Simulation summary

According to HSE06@PBE, a two-dimensional structure of BiSbSe₂Te [P2/m] (1 monolayer) has a theoretical smallest direct gap of 1.683 eV. In experiments on bulk BiSbSe2Te (alloy, R-3m), the band gap is 0.16 eV (300 K, onset of infrared transmittance). At the r2SCAN meta-GGA level, the (001) surface of Ni3Al4 [C2/m] (13.7 Å film) shows a work function of 4.45 eV. At the MACE-MPA-0 (machine-learned potential) level, the α-titanium (0001) surface [P6₃/mmc] (t_film = 13.9 Å) shows a surface energy of 1.87 J/m². Experimentally, Ti (P63/mmc) has a mean surface energy of 1.7 J/m². At the r²SCAN+rVV10 level, a two-dimensional structure of GeSeSnTe [Pm] (number of layers: 3) shows a mean distance to the nearest neighbour of 2.668 Å, a height between the outermost atoms of 14.46 Å and a mean spacing of the layers of 5.776 Å. At the r²SCAN+D3(BJ) level, Ga₂SSe [P6₃mc] shows a theoretical smallest direct gap of 1.790 eV. According to optB86b-vdW, a slab cut parallel to the (110) plane of Al₂CoMn (thickness ≈ 8 Å) has a density of states within about 0.2 eV of the Fermi level of 0.833 states/eV per atom, a spin polarisation near the Fermi level of -7.69 % and a largest spin moment on one atom of 2.765 μB. According to r2SCAN meta-GGA, a two-dimensional structure of HfS₂Se₆Sn₃ has an electron affinity of 5.80 eV. According to SCAN, Sn₆V₆Y [P6/mmm] has a theoretical band gap of 0.00 eV. At the DFT (PBE) level, the (110) surface of CoAgCu2 [P4/mmm] (3.8 Å film) shows a theoretical band gap of 0.00 eV. According to DFT (PBEsol), K₈O₁₂Si₃Sn [Pm] has a formation energy of -2.13 eV per atom. At the revTPSS level, AlGa₄N₈ScY₂ [P3m1] shows a hole mass (harmonic mean over directions) of 1.099 m_e. At the DFT (PBEsol) level, a neutral P-on-As antisite in InGaPAs [Pmm2] (32-atom cell, from the pure elements) shows a formation energy of -0.11 eV.